Relaxed structures from a DFT study of Fe on Mo's site in MoSe2 (P63/mmc)

They can include metastable forms and reference structures, such as a clean host or a free molecule. Learned potentials proposed many of the starting structures, and made any amorphous part.

A periodic cell (FeMo17Se36, charge -2, atomic moments summing to 3.8 μB), relaxed in r2SCAN+rVV10 with forces of up to 0.15 eV/Å left:
54
Lattice="9.916 0 0 4.958 8.5875 0 0 0 13.0926" pbc="T T T"
Se 4.971 0.946 1.581
Se 3.288 3.811 1.624
Se 6.614 3.826 1.617
Se 4.966 6.674 1.617
Se 8.278 6.695 1.598
Se 11.563 6.697 1.585
Se 1.632 0.957 1.659
Se 8.322 0.987 1.686
Se 9.906 3.81 1.655
Mo 3.351 1.888 3.268
Mo 6.561 1.915 3.272
Fe 9.877 1.866 3.272
Mo 4.952 4.765 3.27
Mo 8.247 4.817 3.268
Mo 11.569 4.823 3.271
Mo 6.636 7.591 3.272
Mo 9.921 7.639 3.27
Mo 13.204 7.585 3.269
Se 1.631 0.956 4.876
Se 8.32 0.988 4.855
Se 3.288 3.81 4.916
Se 6.616 3.828 4.922
Se 9.908 3.809 4.888
Se 4.964 6.673 4.925
Se 8.28 6.692 4.942
Se 4.966 0.945 4.96
Se 11.566 6.7 4.954
Se 3.304 1.908 8.151
Se 6.612 1.909 8.154
Se 9.917 1.911 8.154
Se 4.956 4.771 8.153
Se 8.266 4.77 8.151
Se 11.566 4.771 8.15
Se 6.609 7.634 8.153
Se 9.915 7.635 8.155
Se 13.223 7.636 8.154
Mo 1.66 0.958 9.814
Mo 4.962 0.96 9.816
Mo 8.27 0.96 9.815
Mo 3.307 3.819 9.816
Mo 6.615 3.822 9.815
Mo 9.921 3.825 9.816
Mo 4.963 6.683 9.816
Mo 8.266 6.681 9.815
Mo 11.574 6.682 9.815
Se 3.304 1.907 11.48
Se 6.614 1.909 11.478
Se 9.918 1.909 11.477
Se 4.957 4.769 11.478
Se 8.263 4.77 11.48
Se 11.567 4.771 11.481
Se 6.611 7.636 11.479
Se 9.917 7.632 11.477
Se 13.222 7.635 11.477

A periodic cell (FeMo17Se36), relaxed in r2SCAN+rVV10 with forces of up to 0.15 eV/Å left:
54
Lattice="9.916 0 0 4.958 8.5875 0 0 0 13.0926" pbc="T T T"
Se 4.951 0.965 1.616
Se 3.286 3.802 1.622
Se 6.635 3.804 1.617
Se 9.917 3.836 1.643
Se 4.96 6.615 1.589
Se 8.273 6.694 1.593
Se 11.558 6.702 1.592
Se 1.501 0.979 1.739
Se 8.429 0.989 1.756
Mo 3.29 1.904 3.275
Mo 6.607 1.912 3.274
Fe 9.927 2.145 3.275
Mo 4.957 4.738 3.274
Mo 8.275 4.805 3.273
Mo 11.552 4.806 3.274
Mo 6.58 7.51 3.273
Mo 13.244 7.515 3.272
Mo 9.91 7.648 3.274
Se 1.503 0.98 4.813
Se 8.429 0.987 4.791
Se 4.952 0.964 4.932
Se 3.285 3.803 4.927
Se 6.636 3.804 4.931
Se 9.918 3.838 4.904
Se 4.959 6.615 4.956
Se 8.272 6.694 4.955
Se 11.561 6.703 4.955
Se 3.302 1.902 8.161
Se 6.611 1.901 8.161
Se 9.914 1.904 8.163
Se 4.957 4.761 8.165
Se 8.261 4.766 8.163
Se 11.567 4.766 8.162
Se 6.609 7.63 8.163
Se 9.915 7.631 8.164
Se 13.222 7.63 8.163
Mo 1.655 0.955 9.821
Mo 4.962 0.956 9.82
Mo 8.269 0.954 9.82
Mo 3.308 3.814 9.82
Mo 6.616 3.813 9.82
Mo 9.92 3.817 9.82
Mo 4.963 6.677 9.82
Mo 8.267 6.68 9.82
Mo 11.574 6.68 9.819
Se 3.303 1.903 11.48
Se 6.611 1.901 11.479
Se 9.914 1.905 11.477
Se 4.956 4.762 11.476
Se 8.262 4.766 11.476
Se 11.568 4.767 11.477
Se 6.609 7.63 11.478
Se 9.917 7.63 11.477
Se 13.222 7.628 11.478

A periodic cell (FeMo17Se36, atomic moments summing to 2.1 μB), relaxed in r2SCAN+rVV10 with forces of up to 0.20 eV/Å left:
54
Lattice="9.916 0 0 4.958 8.5875 0 0 0 13.0926" pbc="T T T"
Se 4.974 0.951 1.594
Se 3.28 3.807 1.616
Se 6.593 3.828 1.602
Se 4.958 6.659 1.599
Se 8.275 6.689 1.592
Se 11.568 6.697 1.593
Se 1.601 0.963 1.684
Se 8.4 1.033 1.733
Se 9.897 3.772 1.682
Mo 3.324 1.885 3.269
Mo 6.574 1.942 3.271
Fe 10.021 1.972 3.269
Mo 4.939 4.76 3.269
Mo 8.205 4.805 3.27
Mo 11.554 4.801 3.269
Mo 6.609 7.565 3.268
Mo 9.921 7.638 3.269
Mo 13.232 7.582 3.268
Se 8.4 1.032 4.805
Se 4.973 0.95 4.945
Se 1.601 0.963 4.855
Se 3.28 3.807 4.923
Se 6.593 3.828 4.938
Se 9.897 3.773 4.856
Se 4.957 6.659 4.937
Se 8.275 6.689 4.946
Se 11.57 6.698 4.944
Se 3.301 1.905 8.158
Se 6.609 1.907 8.158
Se 9.913 1.907 8.16
Se 4.953 4.768 8.16
Se 8.261 4.769 8.159
Se 11.565 4.769 8.158
Se 6.607 7.632 8.159
Se 9.915 7.633 8.16
Se 13.219 7.633 8.158
Mo 1.654 0.957 9.817
Mo 4.961 0.958 9.817
Mo 8.267 0.958 9.816
Mo 3.305 3.818 9.817
Mo 6.613 3.819 9.817
Mo 9.918 3.819 9.816
Mo 4.96 6.683 9.816
Mo 8.266 6.682 9.816
Mo 11.572 6.682 9.816
Se 3.302 1.905 11.476
Se 6.61 1.906 11.475
Se 9.914 1.906 11.473
Se 4.953 4.768 11.473
Se 8.261 4.768 11.474
Se 11.565 4.769 11.475
Se 6.607 7.632 11.474
Se 9.915 7.632 11.473
Se 13.219 7.633 11.475

A periodic cell (FeMo17Se36, atomic moments summing to 3.9 μB), relaxed in r2SCAN+rVV10 with forces of up to 0.14 eV/Å left:
54
Lattice="9.916 0 0 4.958 8.5875 0 0 0 13.0926" pbc="T T T"
Se 4.962 0.947 1.585
Se 3.307 3.821 1.618
Se 6.614 3.825 1.616
Se 4.966 6.678 1.615
Se 8.287 6.693 1.599
Se 11.559 6.687 1.587
Se 1.596 0.982 1.703
Se 8.33 0.993 1.717
Se 9.913 3.757 1.701
Mo 3.348 1.909 3.269
Mo 6.548 1.92 3.271
Fe 9.93 1.921 3.269
Mo 4.959 4.771 3.269
Mo 8.235 4.816 3.271
Mo 11.588 4.808 3.27
Mo 6.633 7.583 3.268
Mo 9.919 7.638 3.269
Mo 13.2 7.573 3.268
Se 1.595 0.984 4.835
Se 8.33 0.994 4.822
Se 9.911 3.76 4.84
Se 3.307 3.821 4.921
Se 6.614 3.827 4.923
Se 4.965 6.679 4.923
Se 8.284 6.696 4.94
Se 4.959 0.946 4.955
Se 11.561 6.691 4.95
Se 3.304 1.906 8.158
Se 6.611 1.905 8.159
Se 9.915 1.906 8.159
Se 4.957 4.768 8.159
Se 8.263 4.768 8.159
Se 11.568 4.767 8.158
Se 6.61 7.631 8.159
Se 9.916 7.632 8.16
Se 13.221 7.632 8.158
Mo 1.656 0.958 9.816
Mo 4.962 0.96 9.817
Mo 8.268 0.959 9.816
Mo 3.309 3.82 9.816
Mo 6.615 3.82 9.816
Mo 9.92 3.82 9.816
Mo 4.962 6.684 9.816
Mo 8.267 6.683 9.816
Mo 11.574 6.683 9.816
Se 3.302 1.909 11.475
Se 6.61 1.909 11.475
Se 9.914 1.909 11.473
Se 4.956 4.771 11.474
Se 8.261 4.771 11.474
Se 11.566 4.77 11.474
Se 6.609 7.635 11.474
Se 9.915 7.634 11.473
Se 13.219 7.635 11.474

A periodic cell (FeMo17Se36, charge +2), relaxed in r2SCAN+rVV10 with forces of up to 0.12 eV/Å left:
54
Lattice="9.916 0 0 4.958 8.5875 0 0 0 13.0926" pbc="T T T"
Se 4.975 0.963 1.615
Se 3.319 3.822 1.602
Se 6.62 3.829 1.601
Se 4.974 6.681 1.6
Se 8.286 6.693 1.589
Se 11.583 6.691 1.61
Se 1.59 0.986 1.69
Se 8.37 1.015 1.697
Se 9.914 3.755 1.68
Mo 3.318 1.923 3.274
Mo 6.617 1.93 3.277
Fe 9.932 1.927 3.273
Mo 4.963 4.771 3.274
Mo 8.245 4.797 3.272
Mo 11.59 4.775 3.269
Mo 6.622 7.599 3.273
Mo 9.925 7.638 3.274
Mo 13.243 7.622 3.275
Se 1.584 0.989 4.857
Se 4.972 0.962 4.935
Se 8.364 1.008 4.865
Se 3.316 3.825 4.942
Se 6.623 3.832 4.947
Se 9.916 3.753 4.855
Se 4.973 6.678 4.948
Se 11.582 6.688 4.936
Se 8.284 6.692 4.957
Se 3.317 1.911 8.163
Se 6.622 1.91 8.163
Se 9.929 1.913 8.166
Se 4.969 4.778 8.168
Se 8.277 4.776 8.162
Se 11.58 4.777 8.161
Se 6.623 7.641 8.163
Se 9.927 7.64 8.165
Se 13.233 7.641 8.162
Mo 1.671 0.966 9.82
Mo 4.976 0.965 9.82
Mo 8.28 0.966 9.818
Mo 3.321 3.827 9.817
Mo 6.631 3.826 9.816
Mo 9.934 3.829 9.815
Mo 4.975 6.695 9.82
Mo 8.28 6.691 9.818
Mo 11.586 6.691 9.816
Se 3.316 1.915 11.475
Se 6.623 1.915 11.474
Se 9.927 1.917 11.47
Se 4.97 4.776 11.467
Se 8.277 4.777 11.471
Se 11.578 4.779 11.472
Se 6.623 7.642 11.474
Se 9.928 7.639 11.471
Se 13.229 7.643 11.472

A periodic cell (FeMo17Se36, charge -4), relaxed in r2SCAN+rVV10 with forces of up to 0.14 eV/Å left:
54
Lattice="9.916 0 0 4.958 8.5875 0 0 0 13.0926" pbc="T T T"
Se 1.703 0.936 1.6
Se 4.975 0.952 1.594
Se 6.596 3.874 1.625
Se 4.957 6.712 1.631
Se 8.302 6.669 1.62
Se 11.567 6.71 1.577
Se 8.288 1.027 1.689
Se 3.258 3.84 1.657
Se 9.911 3.647 1.852
Fe 10.031 1.558 3.178
Mo 3.354 1.891 3.277
Mo 6.511 1.987 3.285
Mo 4.943 4.802 3.287
Mo 8.2 4.834 3.331
Mo 11.57 4.915 3.324
Mo 6.663 7.649 3.26
Mo 9.951 7.639 3.294
Mo 13.172 7.649 3.273
Se 8.333 1.085 4.815
Se 1.647 0.984 4.88
Se 3.276 3.83 4.926
Se 9.909 3.83 4.945
Se 4.96 6.732 4.921
Se 4.966 0.955 4.976
Se 6.572 3.871 4.967
Se 8.274 6.734 4.967
Se 11.589 6.755 5.01
Se 3.305 1.927 8.149
Se 6.604 1.912 8.141
Se 4.953 4.773 8.145
Se 8.263 4.775 8.123
Se 11.548 4.776 8.121
Se 9.921 1.921 8.159
Se 6.611 7.629 8.162
Se 9.921 7.635 8.151
Se 13.225 7.654 8.159
Mo 1.675 0.962 9.816
Mo 4.961 0.98 9.817
Mo 8.248 0.995 9.819
Mo 3.282 3.836 9.816
Mo 6.619 3.814 9.817
Mo 9.901 3.852 9.814
Mo 4.965 6.673 9.818
Mo 8.265 6.657 9.815
Mo 11.576 6.658 9.815
Se 3.307 1.93 11.479
Se 6.604 1.917 11.494
Se 9.922 1.921 11.472
Se 4.951 4.769 11.482
Se 8.26 4.774 11.502
Se 11.552 4.775 11.504
Se 6.615 7.63 11.474
Se 9.922 7.632 11.473
Se 13.223 7.652 11.473

A periodic cell (FeMo17Se36, charge -4, atomic moments summing to 2 μB), relaxed in r2SCAN+rVV10 with forces of up to 0.15 eV/Å left:
54
Lattice="9.916 0 0 4.958 8.5875 0 0 0 13.0926" pbc="T T T"
Se 4.969 0.944 1.572
Se 3.288 3.806 1.629
Se 6.611 3.83 1.612
Se 4.97 6.676 1.616
Se 8.28 6.692 1.599
Se 11.56 6.701 1.573
Se 1.641 0.954 1.659
Se 8.305 0.978 1.679
Se 9.909 3.814 1.65
Mo 3.368 1.876 3.272
Mo 6.548 1.917 3.269
Fe 9.809 1.916 3.266
Mo 4.958 4.77 3.269
Mo 8.248 4.819 3.267
Mo 11.571 4.841 3.268
Mo 6.642 7.589 3.273
Mo 9.928 7.643 3.27
Mo 13.198 7.571 3.269
Se 1.645 0.949 4.889
Se 8.309 0.98 4.857
Se 3.288 3.809 4.911
Se 6.614 3.83 4.925
Se 9.912 3.81 4.884
Se 4.97 6.673 4.926
Se 8.284 6.688 4.941
Se 4.973 0.944 4.97
Se 11.563 6.7 4.965
Se 4.935 4.775 8.107
Se 3.316 1.908 8.151
Se 6.625 1.919 8.172
Se 9.929 1.913 8.153
Se 8.257 4.755 8.166
Se 11.577 4.777 8.155
Se 6.6 7.629 8.161
Se 9.909 7.633 8.156
Se 13.231 7.63 8.153
Mo 8.308 0.944 9.817
Mo 1.68 0.968 9.815
Mo 4.957 0.951 9.819
Mo 3.332 3.83 9.816
Mo 9.952 3.822 9.817
Mo 6.539 3.87 9.816
Mo 4.946 6.63 9.815
Mo 8.255 6.671 9.817
Mo 11.574 6.686 9.814
Se 3.316 1.91 11.481
Se 6.629 1.919 11.463
Se 9.931 1.911 11.479
Se 4.936 4.776 11.524
Se 8.257 4.754 11.466
Se 11.578 4.778 11.476
Se 6.601 7.63 11.471
Se 9.913 7.629 11.477
Se 13.231 7.628 11.478

A periodic cell (FeMo17Se36, charge -3, atomic moments summing to 4.6 μB), relaxed in r2SCAN+rVV10 with forces of up to 0.16 eV/Å left:
54
Lattice="9.916 0 0 4.958 8.5875 0 0 0 13.0926" pbc="T T T"
Se 4.963 0.95 1.582
Se 1.649 0.954 1.638
Se 8.278 0.965 1.641
Se 3.293 3.811 1.625
Se 6.617 3.823 1.618
Se 9.914 3.83 1.627
Se 4.964 6.684 1.625
Se 8.276 6.693 1.603
Se 11.568 6.697 1.587
Mo 3.357 1.888 3.272
Mo 6.557 1.907 3.267
Fe 9.899 1.886 3.27
Mo 4.955 4.769 3.27
Mo 8.254 4.817 3.267
Mo 11.572 4.826 3.267
Mo 6.642 7.601 3.273
Mo 9.922 7.64 3.27
Mo 13.194 7.59 3.274
Se 1.658 0.949 4.911
Se 8.277 0.962 4.901
Se 3.292 3.814 4.914
Se 6.619 3.823 4.915
Se 9.912 3.82 4.903
Se 4.964 6.681 4.922
Se 8.279 6.688 4.937
Se 4.97 0.949 4.957
Se 11.564 6.69 4.953
Se 3.303 1.907 8.148
Se 6.615 1.904 8.148
Se 8.265 4.772 8.15
Se 11.566 4.77 8.149
Se 6.61 7.635 8.148
Se 13.219 7.64 8.145
Se 9.918 1.911 8.156
Se 4.958 4.772 8.158
Se 9.916 7.637 8.157
Mo 1.662 0.95 9.814
Mo 4.961 0.963 9.817
Mo 8.261 0.953 9.816
Mo 3.303 3.817 9.816
Mo 6.62 3.814 9.816
Mo 9.918 3.83 9.818
Mo 4.959 6.692 9.816
Mo 8.261 6.681 9.816
Mo 11.577 6.68 9.815
Se 3.301 1.905 11.484
Se 6.616 1.903 11.487
Se 9.919 1.909 11.475
Se 4.959 4.771 11.474
Se 8.263 4.771 11.482
Se 11.568 4.77 11.483
Se 6.612 7.636 11.483
Se 9.918 7.633 11.475
Se 13.219 7.638 11.484

A periodic cell (FeMo17Se36, charge -1, atomic moments summing to 3 μB), relaxed in r2SCAN+rVV10 with forces of up to 0.13 eV/Å left:
54
Lattice="9.916 0 0 4.958 8.5875 0 0 0 13.0926" pbc="T T T"
Se 4.964 0.946 1.583
Se 3.304 3.819 1.615
Se 6.612 3.827 1.613
Se 4.965 6.676 1.611
Se 8.284 6.692 1.591
Se 11.559 6.69 1.584
Se 1.596 0.984 1.7
Se 8.331 0.995 1.709
Se 9.913 3.756 1.7
Mo 3.353 1.908 3.27
Mo 6.553 1.923 3.272
Fe 9.925 1.918 3.27
Mo 4.956 4.77 3.27
Mo 8.233 4.818 3.272
Mo 11.59 4.815 3.271
Mo 6.634 7.582 3.268
Mo 9.917 7.635 3.27
Mo 13.205 7.576 3.268
Se 1.595 0.985 4.839
Se 8.332 0.994 4.83
Se 9.912 3.759 4.843
Se 3.304 3.819 4.926
Se 6.613 3.828 4.928
Se 4.965 6.676 4.928
Se 8.282 6.694 4.949
Se 4.961 0.944 4.958
Se 11.563 6.693 4.955
Se 3.303 1.908 8.155
Se 6.611 1.907 8.155
Se 9.915 1.908 8.156
Se 4.956 4.77 8.156
Se 8.263 4.769 8.156
Se 11.567 4.769 8.155
Se 6.609 7.633 8.156
Se 9.916 7.634 8.157
Se 13.22 7.634 8.155
Mo 1.656 0.958 9.815
Mo 4.962 0.96 9.816
Mo 8.268 0.958 9.816
Mo 3.308 3.82 9.816
Mo 6.615 3.82 9.816
Mo 9.92 3.82 9.816
Mo 4.961 6.684 9.816
Mo 8.267 6.683 9.816
Mo 11.574 6.682 9.816
Se 3.303 1.907 11.476
Se 6.611 1.907 11.476
Se 9.915 1.907 11.475
Se 4.957 4.769 11.476
Se 8.262 4.769 11.475
Se 11.567 4.769 11.476
Se 6.609 7.634 11.475
Se 9.917 7.633 11.474
Se 13.221 7.634 11.476

A periodic cell (FeMo17Se36, charge -1, atomic moments summing to 4.7 μB), relaxed in r2SCAN+rVV10 with forces of up to 0.29 eV/Å left:
54
Lattice="9.916 0 0 4.958 8.5875 0 0 0 13.0926" pbc="T T T"
Se 4.984 0.942 1.578
Se 3.277 3.808 1.631
Se 6.61 3.828 1.613
Se 4.964 6.667 1.609
Se 8.273 6.692 1.598
Se 11.566 6.713 1.578
Se 1.654 0.946 1.657
Se 8.296 0.97 1.653
Se 9.908 3.835 1.652
Fe 9.832 1.825 3.27
Mo 3.381 1.872 3.268
Mo 6.572 1.929 3.272
Mo 4.946 4.763 3.27
Mo 8.244 4.814 3.269
Mo 11.562 4.86 3.271
Mo 6.628 7.585 3.27
Mo 9.922 7.641 3.27
Mo 13.222 7.585 3.268
Se 1.651 0.944 4.878
Se 8.295 0.971 4.887
Se 3.278 3.806 4.908
Se 6.611 3.829 4.927
Se 9.911 3.836 4.891
Se 4.964 6.667 4.931
Se 8.274 6.69 4.941
Se 4.98 0.941 4.962
Se 11.569 6.714 4.961
Se 3.306 1.909 8.156
Se 6.614 1.91 8.156
Se 9.918 1.912 8.156
Se 4.957 4.771 8.157
Se 8.265 4.772 8.156
Se 11.568 4.772 8.155
Se 6.611 7.635 8.156
Se 9.918 7.636 8.16
Se 13.224 7.637 8.157
Mo 1.656 0.958 9.815
Mo 4.962 0.96 9.816
Mo 8.271 0.96 9.816
Mo 3.308 3.82 9.816
Mo 6.615 3.821 9.816
Mo 9.92 3.822 9.817
Mo 4.963 6.683 9.816
Mo 8.267 6.683 9.816
Mo 11.574 6.683 9.816
Se 3.305 1.909 11.476
Se 6.615 1.91 11.475
Se 9.919 1.91 11.476
Se 4.957 4.77 11.475
Se 8.265 4.772 11.476
Se 11.569 4.771 11.476
Se 6.611 7.636 11.475
Se 9.918 7.635 11.472
Se 13.224 7.636 11.475

A periodic cell (FeMo17Se36, charge +1, atomic moments summing to 1.2 μB), relaxed in r2SCAN+rVV10:
54
Lattice="9.916 0 0 4.958 8.5875 0 0 0 13.0926" pbc="T T T"
Se 4.958 0.955 1.608
Se 3.294 3.803 1.615
Se 6.627 3.81 1.613
Se 4.956 6.64 1.593
Se 8.27 6.696 1.589
Se 11.564 6.696 1.599
Se 1.547 0.98 1.712
Se 8.377 0.993 1.712
Se 9.911 3.808 1.664
Mo 3.309 1.9 3.274
Mo 6.601 1.909 3.274
Fe 9.919 2.029 3.274
Mo 4.957 4.746 3.274
Mo 8.259 4.811 3.274
Mo 11.566 4.795 3.274
Mo 6.587 7.55 3.273
Mo 9.911 7.641 3.274
Mo 13.243 7.563 3.273
Se 1.547 0.979 4.838
Se 8.377 0.992 4.835
Se 4.959 0.954 4.94
Se 3.294 3.803 4.933
Se 6.627 3.81 4.935
Se 9.911 3.808 4.883
Se 11.565 6.695 4.948
Se 4.956 6.639 4.953
Se 8.27 6.696 4.959
Se 3.302 1.904 8.161
Se 6.612 1.903 8.161
Se 9.915 1.906 8.165
Se 4.957 4.766 8.166
Se 8.263 4.768 8.163
Se 11.568 4.769 8.162
Se 6.609 7.633 8.163
Se 9.916 7.633 8.165
Se 13.222 7.632 8.163
Mo 1.655 0.956 9.821
Mo 4.961 0.957 9.82
Mo 8.267 0.956 9.82
Mo 3.307 3.815 9.82
Mo 6.616 3.815 9.82
Mo 9.919 3.818 9.819
Mo 4.962 6.681 9.821
Mo 8.266 6.681 9.82
Mo 11.573 6.681 9.82
Se 3.303 1.905 11.479
Se 6.612 1.904 11.479
Se 9.915 1.907 11.475
Se 4.957 4.765 11.474
Se 8.264 4.768 11.476
Se 11.567 4.768 11.477
Se 6.61 7.633 11.478
Se 9.917 7.632 11.475
Se 13.221 7.632 11.478

A periodic cell (FeMo17Se36, charge -1, atomic moments summing to 2.9 μB), relaxed in r2SCAN+rVV10 with forces of up to 0.30 eV/Å left:
54
Lattice="9.916 0 0 4.958 8.5875 0 0 0 13.0926" pbc="T T T"
Se 1.638 1 1.642
Se 4.942 1 1.598
Se 3.275 3.882 1.625
Se 6.585 3.893 1.617
Se 8.27 6.719 1.603
Se 11.527 6.72 1.592
Se 4.946 6.754 1.622
Se 8.26 1.026 1.657
Se 9.884 3.767 1.724
Fe 9.9 1.768 3.226
Mo 3.325 1.978 3.276
Mo 6.54 1.996 3.274
Mo 4.93 4.84 3.275
Mo 8.204 4.85 3.296
Mo 11.561 4.858 3.294
Mo 6.646 7.677 3.26
Mo 9.902 7.678 3.278
Mo 13.154 7.665 3.264
Se 1.621 1.021 4.883
Se 8.289 1.047 4.854
Se 3.284 3.881 4.936
Se 6.573 3.888 4.945
Se 9.881 3.86 4.925
Se 4.945 6.767 4.911
Se 4.944 1 4.951
Se 8.256 6.75 4.953
Se 11.543 6.745 4.961
Se 3.303 1.899 8.162
Se 6.611 1.899 8.163
Se 9.914 1.899 8.162
Se 4.955 4.763 8.164
Se 8.263 4.76 8.16
Se 11.564 4.76 8.16
Se 6.608 7.624 8.165
Se 9.915 7.625 8.165
Se 13.22 7.625 8.164
Mo 1.655 0.948 9.822
Mo 4.96 0.949 9.823
Mo 8.266 0.949 9.823
Mo 3.305 3.811 9.822
Mo 6.614 3.811 9.822
Mo 9.917 3.81 9.821
Mo 4.959 6.673 9.824
Mo 8.265 6.67 9.822
Mo 11.571 6.67 9.823
Se 3.303 1.899 11.481
Se 6.611 1.899 11.482
Se 9.915 1.899 11.481
Se 4.956 4.761 11.481
Se 8.264 4.758 11.484
Se 11.564 4.758 11.483
Se 6.611 7.623 11.482
Se 9.915 7.622 11.479
Se 13.219 7.625 11.483

A periodic cell (FeMo17Se36, charge -1, atomic moments summing to 4.7 μB), relaxed in r2SCAN+rVV10 with forces of up to 0.29 eV/Å left:
54
Lattice="9.916 0 0 4.958 8.5875 0 0 0 13.0926" pbc="T T T"
Se 1.635 0.981 1.62
Se 4.913 0.996 1.574
Se 3.277 3.864 1.621
Se 6.617 3.87 1.646
Se 9.874 3.903 1.643
Se 4.936 6.716 1.606
Se 11.543 6.749 1.595
Se 8.245 6.782 1.581
Se 8.281 1.033 1.688
Fe 9.967 1.81 3.285
Mo 6.486 1.924 3.277
Mo 3.315 1.964 3.28
Mo 4.935 4.825 3.276
Mo 8.257 4.948 3.275
Mo 11.563 4.86 3.275
Mo 6.59 7.626 3.279
Mo 13.195 7.633 3.276
Mo 9.893 7.704 3.277
Se 1.643 0.975 4.942
Se 8.277 1.03 4.869
Se 3.276 3.868 4.933
Se 6.618 3.87 4.906
Se 9.877 3.892 4.897
Se 4.935 6.715 4.948
Se 4.917 0.994 4.982
Se 11.546 6.746 4.957
Se 8.248 6.776 4.972
Se 3.3 1.899 8.162
Se 6.61 1.899 8.161
Se 9.913 1.902 8.162
Se 4.956 4.76 8.161
Se 8.26 4.762 8.163
Se 11.564 4.76 8.162
Se 6.606 7.624 8.163
Se 9.914 7.625 8.166
Se 13.22 7.626 8.162
Mo 1.649 0.947 9.82
Mo 4.958 0.948 9.82
Mo 8.265 0.947 9.82
Mo 3.304 3.809 9.82
Mo 6.611 3.808 9.821
Mo 9.915 3.809 9.822
Mo 4.958 6.669 9.82
Mo 8.262 6.671 9.822
Mo 11.57 6.67 9.82
Se 3.301 1.898 11.479
Se 6.612 1.895 11.48
Se 9.914 1.898 11.48
Se 4.957 4.757 11.48
Se 8.26 4.759 11.481
Se 11.566 4.758 11.48
Se 6.606 7.621 11.478
Se 9.916 7.623 11.476
Se 13.221 7.623 11.48

A periodic cell (FeMo37Se76, charge -3, atomic moments summing to 4.6 μB), relaxed in r2SCAN+rVV10 with forces of up to 0.17 eV/Å left:
114
Lattice="-11.5687 -8.5875 0 -13.2214 5.725 0 -6.6107 0 -13.0926" pbc="T T T"
Se -16.516 -7.639 -11.453
Se -24.77 -4.78 -11.477
Se -21.467 -4.778 -11.47
Se -18.181 -4.75 -11.461
Se -14.891 -4.784 -11.466
Se -26.42 -1.924 -11.488
Se -23.12 -1.909 -11.476
Se -19.827 -1.88 -11.488
Se -16.533 -1.886 -11.491
Se -13.239 -1.918 -11.477
Se -9.94 -1.916 -11.487
Se -24.802 0.943 -11.477
Se -11.583 0.939 -11.49
Se -8.271 0.949 -11.458
Se -21.491 0.973 -11.476
Se -18.179 0.977 -11.475
Se -14.872 0.955 -11.483
Se -19.833 3.837 -11.468
Se -16.504 3.814 -11.488
Fe -18.194 -6.696 -9.82
Mo -14.812 -6.697 -9.818
Mo -26.418 -3.827 -9.819
Mo -23.122 -3.818 -9.82
Mo -19.851 -3.756 -9.822
Mo -16.508 -3.756 -9.82
Mo -13.229 -3.823 -9.819
Mo -24.775 -0.971 -9.819
Mo -11.59 -0.964 -9.819
Mo -8.305 -0.998 -9.819
Mo -21.474 -0.929 -9.819
Mo -18.174 -0.928 -9.82
Mo -14.887 -0.942 -9.82
Mo -23.162 1.909 -9.818
Mo -19.834 1.924 -9.819
Mo -16.508 1.915 -9.819
Mo -13.222 1.894 -9.82
Mo -9.971 1.897 -9.821
Mo -18.139 4.726 -9.818
Se -16.512 -7.642 -8.18
Se -21.466 -4.777 -8.171
Se -18.181 -4.755 -8.186
Se -14.891 -4.783 -8.172
Se -11.58 -4.782 -8.161
Se -23.119 -1.91 -8.163
Se -19.826 -1.881 -8.153
Se -13.239 -1.917 -8.161
Se -9.94 -1.916 -8.151
Se -8.27 0.95 -8.179
Se -21.491 0.972 -8.162
Se -18.179 0.976 -8.163
Se -14.872 0.955 -8.156
Se -19.833 3.837 -8.169
Se -13.201 3.808 -8.162
Se -26.418 -1.924 -8.149
Se -16.533 -1.887 -8.148
Se -11.582 0.94 -8.149
Se -16.503 3.813 -8.15
Se -18.178 -6.679 -4.942
Se -14.874 -6.679 -4.941
Se -11.568 -6.678 -4.932
Se -23.137 -3.815 -4.935
Se -19.833 -3.817 -4.94
Se -16.527 -3.819 -4.942
Se -13.22 -3.818 -4.936
Se -9.915 -3.818 -4.933
Se -21.486 -0.955 -4.934
Se -18.181 -0.955 -4.936
Se -14.872 -0.955 -4.934
Se -11.567 -0.956 -4.936
Se -8.263 -0.952 -4.942
Se -4.957 -0.951 -4.941
Se -19.832 1.909 -4.935
Se -16.526 1.91 -4.934
Se -13.22 1.911 -4.935
Se -9.912 1.909 -4.942
Se -14.874 4.773 -4.935
Mo -13.224 -7.632 -3.271
Mo -21.487 -4.769 -3.271
Mo -18.179 -4.769 -3.277
Mo -14.874 -4.771 -3.274
Mo -11.568 -4.77 -3.269
Mo -8.263 -4.773 -3.272
Mo -23.137 -1.909 -3.269
Mo -19.834 -1.909 -3.272
Mo -16.527 -1.911 -3.275
Mo -13.22 -1.911 -3.271
Mo -9.914 -1.909 -3.273
Mo -6.609 -1.906 -3.274
Mo -18.179 0.954 -3.273
Mo -14.873 0.954 -3.273
Mo -11.566 0.955 -3.276
Mo -8.262 0.953 -3.277
Mo -4.955 0.956 -3.275
Mo -16.526 3.819 -3.273
Mo -13.221 3.819 -3.272
Se -14.873 -6.678 -1.605
Se -11.569 -6.679 -1.605
Se -23.137 -3.814 -1.603
Se -19.831 -3.817 -1.611
Se -16.526 -3.818 -1.611
Se -13.22 -3.818 -1.604
Se -9.916 -3.817 -1.605
Se -6.61 -3.815 -1.61
Se -21.486 -0.955 -1.603
Se -18.179 -0.954 -1.612
Se -14.874 -0.955 -1.612
Se -11.567 -0.953 -1.61
Se -8.261 -0.953 -1.612
Se -4.957 -0.952 -1.61
Se -16.525 1.91 -1.611
Se -13.219 1.91 -1.61
Se -9.914 1.908 -1.613
Se -6.61 1.91 -1.614
Se -14.874 4.775 -1.604
